DFT results

| compound | space group | system | method | remark | result | observed |
|---|---|---|---|---|---|---|
| WMoTe4 | P-6m2 | - | SevenNet-l3i5 (machine-learned potential) | doubtful: it includes the strain energy of another functional's geometry | ΔH_f -0.20 eV per atom | - |
| zinc tin trioxide (ZnSnO₃) | No. 155 | - | PBE+D3 | - | calculated electronic band gap 0.97 eV | ZnSnO3 (phase not stated): band gap 3.5 eV (1e+20 carriers per cm³) |
| ZrTi₇N₈ | No. 12 | +0.5% biaxial strain in the (001) plane | GFN1-xTB (tight binding) | - | V/N 9.3 Å^3/atom | - |
| AgLiTaNbO₆ | No. 146 | - | LDA | - | ΔH_f -2.61 eV per atom | - |
| MoWN₂ | No. 164 | -3.6% uniaxial strain along [0001], other dimensions held | PBE | - | DOS near E_F (about ±0.2 eV) 0.411 states/eV per atom; avg. Fermi velocity v_F 7.505 10⁵ m/s; strain energy per atom 33.51 meV/atom; uniaxial stress σ (positive in tension) -30.52 GPa | - |
| Cd₂SSe | No. 160 | +2% biaxial strain in the (0001) plane | PBEsol | - | out-of-plane strain normal to (0001) -1.762 % | - |
| CuNi₂O₄ | No. 227 | - | PBEsol | - | bulk elastic modulus 207 GPa | - |
| CuCd | Pm-3m | +1% biaxial strain in the (001) plane | PET-OMat-S (machine-learned potential) | - | strain energy per atom 0.386 meV/atom; direction-averaged in-plane stress σ_ip (positive for tension) 0.396 GPa | - |
| cubic double perovskite barium bismuth oxide | - | - | MACE-MPA-0 (machine-learned potential) | - | V/N 17.3 Å^3/atom | volume 16.90 Å³/atom (diffraction) |
| NbTaTi₂Si₄ | No. 47 | - | PBEsol | - | ΔH_f -0.51 eV per atom | - |
| SnSiC₂ | No. 156 | -0.75% biaxial strain in the (0001) plane | PBEsol0 | - | calculated smallest direct gap 4.763 eV | - |
| Ni₄AuCuSn₂ | No. 166 | -1.5% uniaxial strain along [11-20] | PBE | - | DOS near E_F (about ±0.2 eV) 0.504 states/eV per atom | - |